{"formula": "Cu2CoCl4", "sg": "I-42m", "xc": "HSE03", "net magnetic moment [μB per atom]": 0.43}
{"formula": "cubic Ba1 Br6 Ge1", "sg": "Fm-3m, no. 225", "xc": "DFT (PBEsol)", "remark": "doubtful", "hole mass (harmonic mean over directions) [m_e]": 1.938}
{"formula": "Zr3Co2Cu3", "sg": "P-62m", "xc": "DFT (PBEsol)", "volume [Å³ per atom]": 15.2}
{"formula": "MgMnCu2N", "sg": "P4/mmm", "xc": "LAK", "remark": "not the ground state; doubtful", "formation energy [eV per atom]": 0.04}
{"formula": "TaFeNi2", "sg": "P4/mmm", "xc": "SevenNet-l3i5 (machine-learned potential)", "formation energy [eV per atom]": -0.23}
{"formula": "rhombohedral Br6 K1 Mn1", "sg": "R-3, no. 148", "case": "in the KReBr6 lattice", "xc": "PBEsol+DMFT", "calculated band gap [eV]": 0.00}
{"formula": "triclinic C20H14F4O4", "sg": "P-1, no. 2", "case": "at p = 2 GPa", "xc": "r2SCAN+D3(BJ)", "lowest optical phonon at the zone centre (negative if imaginary) [cm⁻¹]": 44.82}
{"formula": "tetragonal Co2 Ni5 Sn1", "sg": "I4/mmm, no. 139", "xc": "r2SCAN meta-GGA", "elastic constant C13 [GPa]": 155.7, "elastic constant C33 [GPa]": 269.8, "elastic constant C44 [GPa]": 108.3, "largest spin moment on one atom [μB]": 2.035, "Poisson's ratio (Hill average)": 0.325}
{"formula": "trigonal Ga1 In2 La3", "sg": "P-3m1, no. 164", "case": "biaxial ε∥ = +1.6%, (11-20) plane", "xc": "DFT (PBEsol)", "calculated band gap [eV]": 0.00}
{"formula": "A15 triniobium aluminide", "sg": "Pm-3n, no. 223", "xc": "DFT (PBEsol)", "formation energy [eV per atom]": -0.18, "lab value": "formation enthalpy = -77 kJ/mol (powder, 298 K, Knudsen effusion vapour pressure)"}
{"formula": "φ-AgIn2", "case": "-0.75% uniaxial deformation along [001]", "xc": "r2SCAN meta-GGA", "density of states within about 0.2 eV of the Fermi level [states/eV per atom]": 0.383}
{"formula": "C5H3ClN2O2", "sg": "P1", "xc": "r2SCAN+D3(BJ)", "remark": "doubtful: two programs disagree under rVV10", "lattice constant a [Å]": 3.710, "lab value": "a = 3.76, b = 5.864, c = 7.019 Å (single crystal, 100 K, single-crystal X-ray diffraction, on the paper's own axes)"}
{"formula": "cubic Ga1 Li1 Ni1 Rh1", "sg": "F-43m, no. 216", "xc": "DFT-LDA", "volume [Å³ per atom]": 11.5}
{"formula": "triclinic C10H12Br2CuN4O2", "sg": "P-1, no. 2", "case": "at p = 4 GPa", "xc": "optB86b-vdW", "net magnetic moment [μB per atom]": 0.00}
{"formula": "HfTiAu2", "sg": "C2/m", "xc": "DFT-LDA", "net magnetic moment [μB per atom]": 0.29}
{"formula": "orthorhombic Co2 Li1 Zr2", "sg": "Immm, no. 71", "case": "-3% uniaxial deformation along [010]", "xc": "mBEEF", "reflectance at 589 nm [%]": 56.08, "refractive index at 589 nm": 3.389, "extinction coefficient at 589 nm": 3.406, "refractive index at 193 nm": 0.833, "extinction coefficient at 193 nm": 2.252}
{"formula": "monoclinic Mg1 Pb3 S6 Sn2", "sg": "C2/m, no. 12", "xc": "PET-OMAD-S (machine-learned potential)", "shear modulus (Hill average) [GPa]": 25.15, "Young's modulus (Hill average) [GPa]": 65.37, "Poisson's ratio (Hill average)": 0.300, "longitudinal speed of sound in a polycrystal [km/s]": 3.740, "transverse speed of sound in a polycrystal [km/s]": 2.000, "elastic Debye temperature [K]": 231.6}
{"formula": "cubic aluminum (Al)", "sg": "Pm-3n, no. 223", "xc": "r2SCAN meta-GGA", "remark": "doubtful", "density of states within about 0.2 eV of the Fermi level [states/eV per atom]": 0.356}
{"formula": "rhombohedral C2 Ca1 F6 O6 S2", "sg": "R-3, no. 148", "case": "biaxial ε∥ = -2.4%, (0001) plane", "xc": "r2SCAN+D3(BJ)", "remark": "doubtful: the pseudopotential, basis or grid may have caused an error", "energy relative to the unstrained cell [meV/atom]": 1.805, "mean in-plane stress, positive in tension [GPa]": -0.297}
{"formula": "cubic Cd3 Pu1", "sg": "Pm-3m, no. 221", "xc": "HSE06 hybrid DFT", "remark": "not the ground state; doubtful: the cells may be in different spin or electronic states, so their differences needn't come from the stated change", "volume [Å³ per atom]": 26.5}
{"formula": "monoclinic C14H14Cl2N2O4Pt", "sg": "C2/c, no. 15", "case": "at p = 1.5 GPa", "xc": "HSE06+D3", "calculated band gap [eV]": 3.34}
{"formula": "tetragonal Np2 Pt2 Sn1", "sg": "P4/mbm, no. 127", "xc": "r2SCAN meta-GGA", "density of states within about 0.2 eV of the Fermi level [states/eV per atom]": 0.940, "spin polarisation near the Fermi level [%]": 45.60, "largest spin moment on one atom [μB]": 3.637}
{"formula": "KAlO2", "sg": "Pbca", "case": "+1.6% biaxial strain in the (001) plane, other dimensions held", "xc": "r2SCAN meta-GGA", "mean electronic relative permittivity": 2.569, "long-wavelength refractive index (mean over directions)": 1.603, "lab value": "unstrained KAlO2 (Pbca): refractive index = 1.603 (at 589 nm)"}
{"formula": "tetragonal Co2 Nb1 Pt1", "sg": "P4/mmm, no. 123", "xc": "DFT (PBEsol)", "lowest optical phonon at the zone centre (negative if imaginary) [cm⁻¹]": 130.4}